Cu₂SiS₂Se [Imm2, No. 44] | B1WC (remark: doubtful) | calculated min. direct gap: 1.380 eV
Sn₄H₈N₂S₂ [C2/c, No. 15] | evGW0@PBEsol | calculated min. direct gap: 3.004 eV
InGaAl₄As₄P₂ [Cm, No. 8], on the lattice of InGaAl4Sb4P2 | DFT-LDA | calculated min. direct gap: 0.340 eV
Mg₂Cd₄Se₄TeS [Cm, No. 8], on the lattice of Mg2Zn4Se4TeS | DFT-LDA (remark: doubtful: a control may not isolate what it is meant to, or may not be quite as described) | calculated min. direct gap: 1.116 eV
In₂WO₆ [I4̄2m, No. 121] | r2SCAN0 | calculated min. direct gap: 5.050 eV
perovskite KMgF₃ [Pm3̄m, No. 221] | GW (G0W0 from PBE) | calculated min. direct gap: 11.70 eV
C₁₂H₁₆Cl₄N₂O₆Pt [P1̄, No. 2], at 2 GPa | HISS | calculated min. direct gap: 3.112 eV
alpha-V₂O₅ [Pmmn, No. 59], +1.5% shear strain between [010] and [001] | HSE (remark: doubtful: it relaxed to a cell whose proportions differ from the given one's by over 8%) | calculated min. direct gap: 4.019 eV | E_strained − E_unstrained: 0.204 meV/atom | shear stress component: 0.317 GPa [experimental value: unstrained V2O5 (Pmmn): smallest direct gap 2.3 eV (powder, diffuse reflectance)]